Calculated properties

r2SCAN predicts that NiCuAl2 in P4/mmm (remark: without LO-TO splitting) has an ω_max(Γ) of 365 1/cm.

PBEsol gives NbWMo2 in Fm-3m (remark: without LO-TO splitting) an ω_max(Γ) of 250 1/cm.

PBEsol gives antifluorite potassium selenide (1 GPa) (remark: without LO-TO splitting) an ω_max(Γ) of 137 1/cm.

PET-OMat-S (machine-learned potential) gives Mg3InC in Pm-3m (remark: without LO-TO splitting) an ω_max(Γ) of 486 1/cm.

PBEsol predicts that RbYS2 in R-3m (remark: without LO-TO splitting) has an ω_max(Γ) of 269 1/cm.

PBEsol predicts that defect chalcopyrite cadmium gallium selenide (remark: without LO-TO splitting) has an ω_max(Γ) of 253 1/cm. In the lab, CdGa2Se4 (I-4) shows a highest zone-centre phonon of 257 cm⁻¹ (single crystal, room-temperature Raman).

PBEsol predicts that KF in Fm-3m (remark: without LO-TO splitting) has an ω_max(Γ) of 182 1/cm. When it is measured, the highest zone-centre phonon is 185.8 cm⁻¹.

GFN1-xTB (tight binding) predicts that fluorite-type cobalt disilicide in Fm-3m (remark: without LO-TO splitting) has an ω_max(Γ) of 336 1/cm.

PET-OMAD-S (machine-learned potential) predicts that In2AlAs3 in Imm2 (remark: without LO-TO splitting) has an ω_max(Γ) of 333 1/cm.

PET-OMAD-S (machine-learned potential) gives MgCd2S3 in P3m1 (remark: without LO-TO splitting) an ω_max(Γ) of 352 1/cm.

MACE-MPA-0 (machine-learned potential) gives TiVC2 in P4/mmm (remark: without LO-TO splitting) an ω_max(Γ) of 607 1/cm.

LDA gives In2PSb in P-4m2 (remark: without LO-TO splitting) an ω_max(Γ) of 286 1/cm.

PBEsol gives WMo2 in I4/mmm (remark: without LO-TO splitting) an ω_max(Γ) of 259 1/cm.

PBEsol predicts that InSc2N3 in P3m1 (remark: without LO-TO splitting) has an ω_max(Γ) of 632 1/cm.

PET-OMAD-S (machine-learned potential) predicts that AlB2-type titanium diboride (7.5 GPa) (remark: without LO-TO splitting) has an ω_max(Γ) of 921 1/cm.

PET-OMAD-S (machine-learned potential) predicts that Ga4NAs3 in P-43m (remark: without LO-TO splitting) has an ω_max(Γ) of 437 1/cm.

Stillinger-Weber (force field) predicts that ordered Hg0.5Zn0.5S in P3m1 (remark: without LO-TO splitting) has an ω_max(Γ) of 449 1/cm.

PBEsol predicts that α-titanium (12 GPa) (remark: without LO-TO splitting) has an ω_max(Γ) of 246 1/cm.

PBEsol gives B2 IrAl (remark: without LO-TO splitting) an ω_max(Γ) of 294 1/cm.

CHGNet 0.3.0 (machine-learned potential) gives rock-salt TaC in Fm-3m (at 4 GPa) (remark: without LO-TO splitting) an ω_max(Γ) of 214 1/cm.

PET-OMAD-S (machine-learned potential) gives sodium hydrogen difluoride (NaHF2) in R-3m (remark: without LO-TO splitting) an ω_max(Γ) of 1715 1/cm. In the lab, it shows a highest zone-centre phonon of 1500 cm⁻¹ (A2u, HF2 asymmetric stretch, broad band, vibrational and neutron spectroscopy).

PET-OMAD-S (machine-learned potential) gives antiperovskite Sc3AlC (remark: without LO-TO splitting) an ω_max(Γ) of 450 1/cm.

PBE gives PbF2 in Fm-3m (remark: without LO-TO splitting) an ω_max(Γ) of 264 1/cm. Experiment gives it a highest zone-centre phonon of 257 cm⁻¹ (300 K, Raman scattering).

PET-MAD-S 1.6 (machine-learned potential) predicts that Ba2CuO2Cl in R-3m (uniaxial strain ε = +1% along [0001]) (remark: without LO-TO splitting) has an ω_max(Γ) of 648 1/cm.